monoclinic CoCuAl5 intermetallic in Cm (+2.4% [010] uniaxial strain) was studied in rev-vdW-DF2, where its calculated VBM–CBM gap equals 0.00 eV.
Within DFT-PBE, BaSrMgReO6 in F-43m (-0.75% uniaxial strain along [001]) is found to have a mean density of states in a window of roughly ±0.2 eV centred on EF of 0.391 states/eV per atom, a spin polarisation near the Fermi level of 77.48 %, a largest local magnetic moment (spin contribution) of 0.724 Bohr magnetons, a total energy per atom referenced to zero strain of 0.416 meV per atom and a tension-positive uniaxial stress of -1.232 GPa.
Within SevenNet-l3i5 (machine-learned potential), orthorhombic GeNb2O8Ta in Pmm2 (remark: doubtful: it relaxed to a cell whose proportions differ from the given one's by over 8%) is found to have a formation energy of -2.19 eV per atom.
tetragonal AsCMg2Y in P4mm was studied in DFT-PBEsol (remark: doubtful: it relaxed to a cell whose proportions differ from the given one's by over 8%), where its bulk elastic modulus equals 79 GPa.
Within DFT-PBE, tetragonal molybdenum germanide (Mo5Ge3) in I4/mcm (remark: doubtful: it includes the strain energy of another functional's geometry) is found to have a formation energy of -0.08 eV per atom.
Within PET-OMAD-S (machine-learned potential), monoclinic GeMg2N4Si in Pc (+1% [100] uniaxial strain) is found to have a total energy per atom referenced to zero strain of 0.866 meV per atom and a tension-positive uniaxial stress of 2.482 GPa.
Within DFT-PBE, YFe3 in R-3m is found to have a mean density of states in a window of roughly ±0.4 eV centred on EF of 1.012 states/eV per atom, a spin polarisation near the Fermi level of -18.16 % and a largest local magnetic moment (spin contribution) of 2.221 Bohr magnetons. As measured, it has an ordered moment of 1.77 μB (polycrystal, for Fe, 2 K, mean over Fe sites).
tetragonal scandium indium nitride (ScInN2) in P4/mmm was studied in DFT-PBE, where its atomic volume equals 12.3 Å³ per atom.
orthorhombic tantalum aluminum fluoride (TaAlF5) in Immm was studied in DFT (r2SCAN), where its mean density of states in a window of roughly ±0.2 eV centred on EF equals 0.940 states/eV per atom.
Within PBE+D3(BJ), Pb2SiGeN4 in P3m1 (-1% biaxial strain in the (0001) plane) is found to have a total energy per atom referenced to zero strain of 3.056 meV per atom and a mean biaxial stress (tension positive) of -3.187 GPa.
Within WC, trigonal SSeZn2 in P3m1 is found to have a calculated direct band gap of 1.429 eV.
cubic AsCl6K2Na in Fm-3m (at a pressure of 4 GPa) was studied in HSE06@PBE, where its calculated direct band gap equals 4.271 eV.
A 2D sheet of AsBrW (both in-plane lattice constants changed by -0.5%) was studied in DFT-PBEsol, where its total energy per atom referenced to zero strain equals 0.631 meV per atom and its mean in-plane 2D stress (positive = tensile) equals -0.581 N/m.
VHfTaS6 in P3m1 (+2% uniaxial strain along [1-100]) was studied in PBE+D3(BJ), where its atomic volume equals 19.0 Å³ per atom.
ilmenite-type MgO3Sn in R-3 was studied in rev-vdW-DF2 (remark: doubtful: it includes the strain energy of another functional's geometry), where its formation energy equals -2.33 eV per atom.
trigonal lanthanum scandium oxide (LaScO3) in P3m1 was studied in SevenNet-l3i5 (machine-learned potential), where its atomic volume equals 14.2 Å³ per atom. Experimentally, LaScO3 (Pnma) has a volume of 13.31 Å³/atom (diffraction).
Within DFT (LDA), rhombohedral CaNPTi in R3m (lattice parameters set to CaHfNP values) is found to have a mean density of states in a window of roughly ±0.2 eV centred on EF of 0.229 states/eV per atom and a mean Fermi speed of 4.375 10⁵ m/s.
Within PET-OMAD-S (machine-learned potential), trigonal Sb2SiZn in P3m1 is found to have a second-order elastic constant C44 of 21.55 GPa, a Poisson's ratio (Hill) of 0.335, a longitudinal sound velocity vl (polycrystalline) of 3.901 km s⁻¹, a polycrystalline transverse sound velocity of 1.945 km s⁻¹ and a Debye temperature ΘD from the average sound velocity of 215.8 K.
Within rigid-ion Morse (force field), orthorhombic barium strontium titanium oxide (Ba2SrTi3O9) in Amm2 ((001) biaxial strain, ε = -1.5%) (remark: doubtful) is found to have a total energy per atom referenced to zero strain of 6.332 meV per atom and a mean biaxial stress (tension positive) of -5.512 GPa.
Within MACE-MPA-0 (machine-learned potential), Hf3TiGe4 in Cmmm is found to have an atomic volume of 19.1 Å³ per atom.
LaAuO2 in P-6m2 was studied in rSCAN, where its DOS at EF equals 0.279 states/eV per atom and its mean Fermi speed equals 3.184 10⁵ m/s.
Within PET-OMAD-S (machine-learned potential), monoclinic C8Si7Zr in Pm is found to have a wavenumber of the lowest-lying optical phonon at the Brillouin zone centre (negative if imaginary) of 107.2 cm⁻¹.
Within DFT-PBEsol, a sheet of TaWS2Se2 (+0.8% uniaxial strain in its plane, at right angles to a shortest lattice vector) is found to have a unit-cell parameter a of 3.289 Å, a cell parameter along the b axis of 5.749 Å, a mean NN distance of 2.457 Å, a thickness between the outermost atoms of 3.427 Å, a distance from tungsten to the closest atom in its first coordination shell of 2.402 Å and a longest W–X distance (X = first-shell neighbor) of 2.553 Å.
Within rigid-ion Morse (force field), rhombohedral calcium iron zirconium oxide (CaFe2ZrO6) in R32 is found to have an atomic volume of 10.9 Å³ per atom.
rhombohedral Pb3SSe3Zn in R3m was studied in rev-vdW-DF2, where its mh* (harmonic average over directions) equals 0.547 m_e, its second-order elastic constant C11 equals 40.61 GPa, its second-order elastic constant C12 equals 21.81 GPa, its second-order elastic constant C13 equals 21.64 GPa and its second-order elastic constant C33 equals 70.22 GPa.
Within DFT-PBEsol, GeSiO4 in I-4 (+2% uniaxial strain along [001]) is found to have an average Poisson strain of -0.830 %.
cubic WIr intermetallic in Pm-3m was studied in DFT-PBEsol, where its ρ equals 20.54 g/cm³, its mean NN distance equals 2.703 Å, its unit-cell parameter a equals 3.121 Å and its avg. NN distance at the Ir site (8 neighbors) equals 2.703 Å.
trigonal AuCuPdSn intermetallic in P3m1 was studied in SevenNet-l3i5 (machine-learned potential), where its wavenumber of the lowest-lying optical phonon at the Brillouin zone centre (negative if imaginary) equals 70.48 cm⁻¹.
γ-InSe (+3% [0001] uniaxial strain) was studied in PET-OMat-S+D3(BJ) (machine-learned potential), where its atomic volume equals 29.9 Å³ per atom.
orthorhombic GeSe was studied in GW (G0W0@PBEsol), where its calculated direct band gap equals 1.184 eV. Experiment gives it a smallest direct gap of 1.21 eV (orthorhombic layered, 300 K, photoreflectance).
A 2D sheet of GaHO2 was studied in PW91, where its calculated VBM–CBM gap equals 2.84 eV.
Within DFT-PBEsol, PtNi in P-6m2 is found to have a ρ of 16.14 g/cm³, a mean NN distance of 2.603 Å, a unit-cell parameter a of 2.685 Å, a unit-cell edge length c of 4.183 Å and an avg. NN distance at the Pt site (12 neighbors) of 2.644 Å.